DFT results

## Hf6 N8 Nb1 (space group Fm-3m, #225)
isotropic Eliashberg theory in r²SCAN results
superconducting T_c within the isotropic approximation to Eliashberg theory: 12.4 K

## Ag1 O2 Y1 (space group R-3m, #166)
r²SCAN, at 300 K with vibrations results
phonon-corrected volume V at 300 K from the r2SCAN meta-GGA: 16.60 A^3/atom

## GeSeS (space group P21/c), carriers: holes
HSE06 with spin-orbit coupling where it matters, averaged at 300 K, over all directions results
average effective mass of holes with the HSE06 hybrid functional: 1.25 m₀

## Al1 Te1 (space group R3m, #160)
r²SCAN+rVV10 results
bulk modulus K: 25 GPa

## Hf1 O4 Ti1 (space group P2₁, #4)
HSE06 results
calculated smallest valence-to-conduction band separation at the same k-point: 4.39 eV

## TaNb2VIr4Ge4 (space group Pmm2), gap: HSE06
r²SCAN with the gap of HSE06, with independent particles results
thickness for OD 3 at 193 nm: 33 nm
film refractive index at 193 nm: 2.29
film extinction coefficient at 193 nm: 3.07

## Cu1 O1 (space group P4/mbm, #127)
r²SCAN+U results
V/N: 10.2 A^3/atom
experiment: Cu1 O1 (C2/c): volume 10.13 Å³/atom (diffraction)

## Ba1 Bi1 Mg2 Sb1 (space group P3m1, #156)
r2SCAN results
volumetric mass density: 5.14 g/cm³
signed distance to the hull of all other phases (positive above): 2 meV atom⁻¹
cohesion energy: 2.93 eV/atom

## Al2 As5 Cu1 Si2 (space group P1, #1), (-122) face
r2SCAN results
remark: may be polar
surface energy γ: 0.83 J/m2

## B6 Ru1 W2 (space group Cmcm, #63)
r2SCAN results
bulk modulus K: 318 GPa

## F1 Ge4 H5 Pd2 Rh2 Sr5 (space group I-4m2, #119)
r2SCAN results
magnetic moment per atom: 0.00 Bohr magnetons per atom

## Hg1 Pt1 Zn1 (space group Pmmm, #47)
r²SCAN+rVV10 results
formation energy from the elements: -0.26 eV/atom

## BN (space group Pm-3n)
HSE06 results
calculated smallest valence-to-conduction band separation at the same k-point: 2.93 eV
experiment: BN (hexagonal (layered), P63/mmc): smallest direct gap 6.42 eV (film, 300 K, photocurrent excitation spectroscopy)

## GaCl2F (space group Immm), wavelength: 193, thickness: 2000, diameter: 80, bias: 5, gap: HSE06, bands: semilocal
AMSET (on r²SCAN's bands) results
electron mobility in the photodiode: 11.7 cm²/(V s)
μ_p in the photodiode: 1.5 cm²/(V s)

## Co3 O9 Pd2 (space group P-1, #2), gap: HSE06, wavelength: 365, period: 100, width: 30, height: 150
Meep, on r²SCAN with the gap of HSE06 results
polarization extinction ratio (PER) of the wire grid at 365 nm: 27.7 dB
transmittance of the wire-grid polariser at a wavelength of 365 nm: 66 %

## As2 Br2 In2 Zn1 (space group Pmn2₁, #31)
r2SCAN results
formation energy from the elements: -0.57 eV/atom

## B2 Be3 Co3 Si1 (space group P-62m, #189), (30-32) face, spin-unpolarized
PBEsol results
vacuum work function: 4.91 eV

## Fe1 O4 Ta1 (space group I4₁md, #109)
HSE06, on the structure from r²SCAN+U results
high-frequency dielectric constant: 5.23

## Mo1 O4 Ra1 (space group P2₁/c, #14)
r²SCAN+U results
magnetic moment per atom: 0.00 Bohr magnetons per atom

## Ra3 Sn1 (space group Pnma, #62)
r2SCAN results
volumetric mass density: 5.98 g/cm³
signed distance to the hull of all other phases (positive above): 74 meV atom⁻¹
cohesion energy: 2.31 eV/atom
total DOS at the Fermi energy: 0.38 per eV per atom

## Ir2 K1 O6 Pt1 (space group Cmmm, #65)
PBEsol results
volumetric mass density: 9.98 g/cm³
signed distance to the hull of all other phases (positive above): 16 meV atom⁻¹
total DOS at the Fermi energy: 0.38 per eV per atom

## Cs2 Mn2 O5 Rb4 (space group P4₂/mnm, #136), (111) face
r²SCAN+U results
surface energy γ: 0.24 J/m2

## Cs2GeCl4 (space group Cmcm)
r²SCAN+rVV10 results
volumetric mass density: 3.36 g/cm³
signed distance to the hull of all other phases (positive above): 15 meV atom⁻¹
cohesion energy: 3.35 eV/atom

## sulvanite Cu₃NbTe₄
r²SCANh results
low-frequency dielectric constant: 8.5